Computed values

PET-MAD-S 1.6 (machine-learned potential) run on ordered In0.5Ga0.5As (P3m1), P = 4 GPa finished: volume per atom = 24.2 Å3/atom
LDA run on Ba3Nb2O9Sr (P-3m1) finished: volume per atom = 15.0 Å3/atom; vs expt.: Ba3Nb2O9Sr (P63/mmc): volume 16.33 Å³/atom (diffraction)
PBE run on Mn6AlGaC2 (P4/mmm) finished: volume per atom = 11.0 Å3/atom
r2SCAN run on niobium arsenide (NbAs) (I4_1md) finished: volume per atom = 17.6 Å3/atom; vs expt.: volume 17.39 Å³/atom (diffraction)
r2SCAN run on ordered Cd0.75Zn0.25Se0.5Te0.5 (P3m1) finished: volume per atom = 30.4 Å3/atom
MACE-MPA-0 (machine-learned potential) run on AlN3ScY (Imm2) finished: volume per atom = 11.7 Å3/atom
PBEsol run on ordered BaZr0.5Ti0.5O3 (Amm2), +1.5% isotropic strain within the (001) plane finished: volume per atom = 14.1 Å3/atom
PET-OMat-S (machine-learned potential) run on CoFe4Pt5 (P4/mmm) finished: volume per atom = 13.9 Å3/atom
PET-MAD-S 1.6 (machine-learned potential) run on CaO6PbSn2 (P4/mmm), P = 4 GPa finished: volume per atom = 12.9 Å3/atom
PBE run on LuVN2F2 (P-4m2) finished: volume per atom = 11.7 Å3/atom
r2SCAN run on C4MoNbTa2 (Pmm2), P = 5 GPa finished: volume per atom = 11.1 Å3/atom
PBEsol run on Co2Pd3Si10 (I4/mmm), -1.6% isotropic strain within the (001) plane finished: volume per atom = 14.2 Å3/atom
SevenNet-l3i5 (machine-learned potential) run on zinc-blende ZnS (F-43m), at 1.5 GPa finished: volume per atom = 19.8 Å3/atom; vs expt.: ZnS (F-43m) at ambient pressure: volume 19.09 Å³/atom (diffraction)
PBE+D3(BJ) run on WS2 (P63/mmc) finished: volume per atom = 17.4 Å3/atom; vs expt.: volume 17.68 Å³/atom (diffraction)
MACE-MPA-0 (machine-learned potential) run on Hf2O8SnZr (Pmm2) finished: volume per atom = 11.5 Å3/atom
SevenNet-l3i5 (machine-learned potential) run on CrMnSe2 (P4/mmm) finished: volume per atom = 19.1 Å3/atom
r2SCAN run on ordered AlAs0.5Sb0.5 (P-4m2) finished: volume per atom = 26.0 Å3/atom
PET-OMat-S (machine-learned potential) run on In6AlAs4Sb3 (R3m), -1% biaxial strain in the (0001) plane finished: volume per atom = 31.2 Å3/atom
PBE+D3(BJ) run on AlAs6B5 (P-6m2) finished: volume per atom = 19.5 Å3/atom
PBEsol run on N3Sc2Y (P-3m1) finished: volume per atom = 12.2 Å3/atom
PBE run on Zn7S3Se2Te2 (Imm2) finished: volume per atom = 23.5 Å3/atom
GFN1-xTB (tight binding) run on GeSi2 (C2/m) finished: volume per atom = 22.7 Å3/atom
MACE-MPA-0 (machine-learned potential) run on HfMo3N4 (P2/m), -3% biaxial strain in the (001) plane finished: volume per atom = 10.2 Å3/atom
SevenNet-l3i5 (machine-learned potential) run on CrMoN2 (P-3m1), -3% isotropic strain within the (10-10) plane finished: volume per atom = 9.2 Å3/atom
PBE run on In2NTe (Imma) finished: volume per atom = 30.9 Å3/atom
PET-OMAD-S+D3(BJ) (machine-learned potential) run on ordered Ga0.75Al0.25P0.5As0.5 (Pm), -0.8% isotropic strain within the (001) plane finished: volume per atom = 20.6 Å3/atom
r2SCAN run on AgAl (R-3m) finished: volume per atom = 16.4 Å3/atom
rigid-ion Morse (force field) run on ordered Mg0.5Zn0.5O (P-3m1) finished: volume per atom = 9.3 Å3/atom
PET-OMat-S (machine-learned potential) run on HfSnGe3SiN8 (Pm) finished: volume per atom = 13.7 Å3/atom
PBE run on LuAlO3 (C2/m) finished: volume per atom = 11.5 Å3/atom
optB88-vdW run on h-BN (P63/mmc) finished: volume per atom = 8.8 Å3/atom; vs expt.: volume 9.04 Å³/atom (diffraction)
PBE run on CaFeIn3Ge (Cmcm) finished: volume per atom = 22.6 Å3/atom